| compound | space group | case | functional | result | expt. |
|---|---|---|---|---|---|
| LiLu$_2$NbO$_6$ | R3 | - | HSE03+SOC | computed minimum direct energy gap 5.345 eV | - |
| Sc$_3$Y$_2$Al$_2$N$_7$ | R$\bar{3}$m | - | M08-SO | computed minimum direct energy gap 4.803 eV | - |
| Y$_3$GaAl$_2$N$_6$ | P3m1 | - | M06-SX | computed minimum direct energy gap 3.364 eV; harmonic mean of the directional hole effective masses 1.948 m0 | - |
| zinc-blende BP | F-43m | -3.6% biaxial strain in the (111) plane | SOGGA | computed minimum direct energy gap 2.654 eV | BP (F-43m): smallest direct gap 4.25 eV (film, photo- and electroreflectance) |
| ScYAl$_2$N$_4$ | P2/m | - | DFT-r2SCAN | computed minimum direct energy gap 1.096 eV | - |
| BaZrS$_3$ (barium zirconium sulfide) | Cmmm | - | r2SCAN+D3(BJ) | computed minimum direct energy gap 0.938 eV | BaZrS3 (Pnma): band gap 1.94 eV (powder) |
| Na2SiSeO6 | R3 | +2.25% biaxial strain in the (11-20) plane, other dimensions held | DFT-PBEsol | computed minimum direct energy gap 2.751 eV | - |
| ordered Si$_{0.1}$Ge$_{0.9}$ | I$\bar{4}$m2 | +1.6% uniaxial strain along [110] | EV93 | computed minimum direct energy gap 0.575 eV | - |
| zinc-blende BeSe | F-43m | - | DFT-HSE06 | computed minimum direct energy gap 5.399 eV | smallest direct gap 5.5 eV (zincblende, direct gap at zone centre) |
| KAg$_2$YCl$_6$ | R$\bar{3}$ | on the lattice of KAg2BiCl6 | MS2 | computed minimum direct energy gap 3.520 eV | - |
| InAsO$_4$ (indium(III) arsenate) | Cmmm | - | DFT-HSE06 | computed minimum direct energy gap 1.942 eV | - |
| HfTiGe$_2$O$_8$ | Pmmm | - | GW (G₀W₀@PBEsol) | computed minimum direct energy gap 3.055 eV | - |